First-principles data

When BaSi (Cmcm) is calculated with DFT-r2SCAN, the lowest optical-branch frequency at the BZ center (negative for an imaginary mode) is 76.17 cm-1.

We ran AM05 on Y2AgSn (Fm-3m) and found that its cell volume per atom is 24.3 Å^3/atom.

We ran r2SCAN+rVV10 on Ir2PdLi3 (Cmmm) (remark: doubtful: it includes the strain energy of another functional's geometry) and found that its formation energy from the elements is 0.00 eV/atom.

We ran DFT-PBEsol on Sc2AuCuGe2 (P3m1) and found that its cell volume per atom is 17.1 Å^3/atom.

When cubic BaMoO3 ([001] axis strained uniaxially by +0.5%) is calculated with WC, the computed E_gap is 0.00 eV.

When ordered Sr0.25Ca0.75O (P-43m) is calculated with r2SCAN+D4, the cell volume per atom is 18.5 Å^3/atom.

We ran PET-OMat-S (machine-learned potential) on TaMo6 (R-3m) and found that its B0 is 242 GPa.

When Nb6VZn (I4/mmm) is calculated with DFT-r2SCAN, the cell volume per atom is 17.0 Å^3/atom.

We ran DFT-PBEsol on CsPb2F5 (I4/mmm) ([100] axis strained uniaxially by -1.6%) and found that its cell volume per atom is 19.2 Å^3/atom.

We ran DFT-HSE06 on ordered Zn0.25Cd0.75Se0.5Te0.5 (Amm2) and found that its computed E_gap is 1.37 eV.

We ran DFT (LDA) on ZnCd2Se3 (P3m1) ([0001] axis strained uniaxially by -3%) and found that its cell volume per atom is 25.3 Å^3/atom.

When ordered Ta4Al0.5Ga0.5Ge (P422) is calculated with optB88-vdW (remark: doubtful: it includes the strain energy of another functional's geometry), the energy of mixing ΔE_mix (reference states: Ta4AlGe and Ta4GaGe, both in space group I422) is 0.183 meV/atom.

When LiO (P42/mnm) (at 12 GPa) is calculated with DFT-PBEsol, the computed min. direct gap is 3.432 eV. When LiO (P63/mmc) at ambient pressure is measured, the optical gap is 3.0 eV (powder, 295 K, UV/Vis diffuse reflectance).

When MgZn2Al2O6 (R3m) is calculated with optB88-vdW, the cell volume per atom is 10.9 Å^3/atom.

When InAl2BSb4 (R3m) is calculated with DFT-HSE06, the average DOS within approximately ±0.2 eV of the Fermi level is 0.035 states/eV per atom.

When Mg3Zn3S2Se4 (Cm) is calculated with WC, the computed E_gap is 2.00 eV.